DFT results

crystal	space group	case	method	remark	result	experimental value
monoclinic barium strontium tin telluride (BaSrSn2Te4)	P2/m, no. 10	-	GGA-PBEsol	-	bulk modulus B0 39 GPa	-
cubic barium lanthanum tantalum oxide (Ba2LaTaO6)	Fm-3m, no. 225	-	HSE06 hybrid DFT	without LO-TO splitting	highest optical phonon frequency at Γ 835 1/cm	-
rhombohedral ordered Si0.5Ge0.25Sn0.25	R3m, no. 160	+2.4% biaxial strain in the (0001) plane, other dimensions held	GGA-PBEsol	-	theoretical bandgap 0.00 eV	-
orthorhombic ordered YSb0.2P0.8	Immm, no. 71	-	GGA-PBEsol	-	Debye temperature from elastic constants 383.0 K	-
tetragonal Ba3BeN2O	P4/mmm, no. 123	-	r2SCANh	-	average volume per atom 20.6 Å³/atom	-
ZnPS3	R-3	-	rVV10	-	E_f -0.52 eV per atom	-
rhombohedral indium gallium titanium antimonide (InGa3TiSb5)	R3m, no. 160	-	HISS	-	largest atomic spin magnetic moment 1.224 μB	-
trigonal Ta4W2Ti3 intermetallic	P-3m1, no. 164	-	EAM (force field)	without LO-TO splitting	highest optical phonon frequency at Γ 265 1/cm	-
orthorhombic tungsten aluminum oxide (WAlO4)	Cmmm, no. 65	-2% biaxial strain in the (001) plane	PET-OMAD-S (machine-learned potential)	-	average volume per atom 9.7 Å³/atom	unstrained WAlO4 (C2/m): volume 9.78 Å³/atom (diffraction)
hexagonal ZrNi2Ag3 intermetallic	P6/mmm, no. 191	-	r2SCAN meta-GGA	-	DOS within ~0.2 eV of EF 0.607 states/eV per atom	-
orthorhombic calcium zirconium hexafluoride	Cmme, no. 67	-	GGA-PBEsol	-	static dielectric constant 12.0	-
orthorhombic Cd2Zn2S3Se	Cmm2, no. 35	+3.6% uniaxial strain along [010]	r2SCAN0	-	theoretical direct band gap 3.100 eV	-
MgS	P3m1	-	GGA-PBEsol	without LO-TO splitting	highest optical phonon frequency at Γ 405 1/cm	MgS (Fm-3m): highest zone-centre phonon 240 cm⁻¹ (infrared spectroscopy)
cubic calcium difluoride	Fm-3m, no. 225	-	GGA-PBEsol	-	frequency of the lowest Γ-point optical mode (negative values denote imaginary frequencies) 248.9 1/cm; κl,avg (300 K) 8.846 W m⁻¹ K⁻¹; mean phonon thermal conductivity κph at room temperature, excluding phonon-isotope scattering 8.886 W m⁻¹ K⁻¹	thermal conductivity 9.5 W/(m K) (fluorite, 298 K, natural)
rhombohedral Ga5Al2P3Sb4	R3m, no. 160	at 6 GPa	PET-OMAD-S+D3(BJ) (machine-learned potential)	-	average volume per atom 22.2 Å³/atom	-
trigonal Sn2SiC	P3m1, no. 156	+2% uniaxial strain along [0001]	r2SCAN meta-GGA	without LO-TO splitting	highest optical phonon frequency at Γ 526 1/cm	-
trigonal silver zirconium fluoride (Ag2ZrF6)	P-31m, no. 162	-	HSE06 hybrid DFT	doubtful: the cell is unstable against strain in DFT	bulk modulus B0 49 GPa	-
tetragonal CoPt2Pd intermetallic	P4/mmm, no. 123	-	HSE06 hybrid DFT	without LO-TO splitting	highest optical phonon frequency at Γ 239 1/cm	-
BeTe	F-43m	+1% uniaxial strain along [001]	r2SCAN meta-GGA	-	crystallographic density Dx 4.975 g cm⁻³; ⟨dNN⟩ 2.456 Å; minimum first-shell distance around Te 2.456 Å; longest Te–X distance (X = first-shell neighbor) 2.456 Å; avg. transverse strain εT -0.271 %	unstrained BeTe (zincblende, F-43m): density 5.1 g/cm³
hexagonal Ba3NP	P63/mmc, no. 194	-	r2SCAN meta-GGA	-	electron band mass 0.36 m_e	-
orthorhombic zirconium molybdenum platinum silicide (Zr3MoPt2Si3)	Amm2, no. 38	-	PET-OMat-S (machine-learned potential)	-	G_VRH 82.65 GPa; Young's modulus E in the Hill approximation 214.2 GPa; Voigt-Reuss-Hill Poisson ratio ν_VRH 0.296; longitudinal wave velocity of the polycrystalline aggregate 5.522 km/s; transverse elastic wave velocity in the polycrystal 2.974 km/s; Debye temperature from elastic constants 387.0 K	-
orthorhombic Zr2Ni2Ga intermetallic	Cmmm, no. 65	on the lattice of Ti2Ni2Ga	HSE06 hybrid DFT	-	theoretical bandgap 0.00 eV	-
BaMgIn2Ge	Imm2	-	optB86b-vdW	-	DOS within ~0.2 eV of EF 0.452 states/eV per atom	-
rhombohedral barium nickel oxide (BaNi4O8)	R-3m, no. 166	-	DFT-LDA	-	average volume per atom 12.7 Å³/atom	-
Na2NiSnTe4	I-4	-	GAM	doubtful: it relaxed to a cell whose proportions differ from the given one's by over 8%	E_f -0.28 eV per atom	-
orthorhombic K2Na2MgZn3P4	Fmm2, no. 42	-	AM05	doubtful	directionally averaged hole effective mass (harmonic mean) 0.545 m_e	-
trigonal Zn2Hg4STe5	P3m1, no. 156	-	PET-OMAD-S (machine-learned potential)	-	second-order elastic constant C44 11.60 GPa; Voigt-Reuss-Hill Poisson ratio ν_VRH 0.358; longitudinal wave velocity of the polycrystalline aggregate 2.967 km/s; transverse elastic wave velocity in the polycrystal 1.395 km/s; Debye temperature from elastic constants 149.2 K	-
trigonal Mg2In2Se3Te2	P-3m1, no. 164	-	PET-OMAD-S+D3(BJ) (machine-learned potential)	-	second-order elastic constant C11 64.46 GPa; second-order elastic constant C12 36.64 GPa; second-order elastic constant C13 23.51 GPa; second-order elastic constant C33 80.50 GPa; second-order elastic constant C44 4.34 GPa	-
rhombohedral cesium potassium bismuth fluoride (CsK2BiF6)	R3, no. 146	at 6 GPa	HSE06 hybrid DFT	-	theoretical bandgap 6.29 eV	-
tetragonal ZnPd5Al4 intermetallic	P4/mmm, no. 123	-	GGA-PBEsol	-	E_f -0.84 eV per atom	-
triclinic zinc metatitanate	P-1, no. 2	+2% biaxial strain in the (001) plane, other dimensions held	r2SCAN meta-GGA	-	static dielectric constant 30.5	unstrained ZnTiO3 (R-3): static permittivity 19 (ceramic, at 10 GHz)
hexagonal sodium lutetium oxide (NaLuO2)	P63/mmc, no. 194	at 2 GPa	PET-MAD-S 1.6 (machine-learned potential)	-	average volume per atom 12.9 Å³/atom	-